DFT results

rhombohedral Ca$_{2}$N (R-3m), at 3 GPa by PBEsol -> density of electronic states g(E) within roughly 0.2 eV on either side of the Fermi level 0.315 states/eV per atom, ⟨v$_{F}$⟩ 4.333 10⁵ m/s, direction-averaged Drude plasma frequency 2.710 eV, free-carrier plasma energy in the ab plane 3.227 eV, intraband plasma frequency ω$_{p}$ (E ∥ c) 1.101 eV, orientationally averaged ρλ figure of merit 29.38 10⁻¹⁶ Ω m²; vs experiment: Ca2N (R-3m) at ambient pressure: plasma energy 2.78 eV (Drude-Lorentz fit to reflectivity)
cubic Laves phase YAl$_{2}$ by optB88-vdW -> density of electronic states g(E) within roughly 0.2 eV on either side of the Fermi level 0.626 states/eV per atom
cubic TiC, -0.8% biaxial strain in the (001) plane by r2SCAN -> density of electronic states g(E) within roughly 0.2 eV on either side of the Fermi level 0.128 states/eV per atom, direction-averaged Drude plasma frequency 3.828 eV, free-carrier plasma energy in the ab plane 3.841 eV, intraband plasma frequency ω$_{p}$ (E ∥ c) 3.801 eV, orientationally averaged ρλ figure of merit 23.19 10⁻¹⁶ Ω m², basal-plane resistivity scaling figure of merit (ρ$_{0λ}$) 23.08 10⁻¹⁶ Ω m²
cubic Laves phase YIr$_{2}$ by r2SCAN -> density of electronic states g(E) within roughly 0.2 eV on either side of the Fermi level 0.563 states/eV per atom, direction-averaged Drude plasma frequency 2.553 eV, orientationally averaged ρλ figure of merit 25.11 10⁻¹⁶ Ω m²
half-Heusler LiInGe by r2SCAN -> density of electronic states g(E) within roughly 0.2 eV on either side of the Fermi level 0.009 states/eV per atom
rhombohedral Y$_{2}$C (R-3m), +1.5% biaxial strain in the (0001) plane by LDA -> density of electronic states g(E) within roughly 0.2 eV on either side of the Fermi level 0.976 states/eV per atom, ⟨v$_{F}$⟩ 2.137 10⁵ m/s, energy relative to the unstrained structure 6.251 meV atom⁻¹, mean in-plane normal stress in the tension-positive convention 2.795 GPa
trigonal TiRu$_{3}$Al$_{2}$ (P-3m1) by PBE+rVV10L -> density of electronic states g(E) within roughly 0.2 eV on either side of the Fermi level 0.597 states/eV per atom
famatinite Cu3SbS4 (I-42m), +2.25% shear strain between [110] and [001] by vdW-DF2 -> density of electronic states g(E) within roughly 0.2 eV on either side of the Fermi level 0.527 states/eV per atom, energy relative to the unstrained structure 0.855 meV atom⁻¹, σ$_{shear}$ 0.523 GPa
WMoN2 (P3m1) by PBEsol -> density of electronic states g(E) within roughly 0.2 eV on either side of the Fermi level 0.642 states/eV per atom, ⟨v$_{F}$⟩ 3.702 10⁵ m/s, Voigt–Reuss–Hill shear modulus 77.63 GPa, modulus of elasticity (Hill average) 214.5 GPa, stiffness matrix element C11 373.4 GPa, stiffness matrix element C12 208.4 GPa
hexagonal Pt$_{3}$Ir (P-6m2) by PBEsol -> density of electronic states g(E) within roughly 0.2 eV on either side of the Fermi level 1.749 states/eV per atom, ⟨v$_{F}$⟩ 3.139 10⁵ m/s, direction-averaged Drude plasma frequency 6.798 eV, free-carrier plasma energy in the ab plane 7.075 eV, intraband plasma frequency ω$_{p}$ (E ∥ c) 6.206 eV, orientationally averaged ρλ figure of merit 4.886 10⁻¹⁶ Ω m²
CrB-type CaSi, +1.6% biaxial strain in the (001) plane, other dimensions held by optB86b-vdW -> density of electronic states g(E) within roughly 0.2 eV on either side of the Fermi level 0.454 states/eV per atom, ⟨v$_{F}$⟩ 3.691 10⁵ m/s, energy relative to the unstrained structure 4.659 meV atom⁻¹, mean in-plane normal stress in the tension-positive convention 1.981 GPa
θ-Al$_{2}$Cu (I4/mcm), at 6 GPa by PBEsol -> density of electronic states g(E) within roughly 0.2 eV on either side of the Fermi level 0.325 states/eV per atom, Voigt–Reuss–Hill shear modulus 50.49 GPa, modulus of elasticity (Hill average) 134.6 GPa, stiffness matrix element C11 215.8 GPa, stiffness matrix element C12 103.8 GPa, stiffness matrix element C13 84.61 GPa; vs experiment: Al2Cu (I4/mcm) at ambient pressure: shear modulus 41.4 GPa (4.2 K, ultrasonic pulse-echo), Young's modulus 103 GPa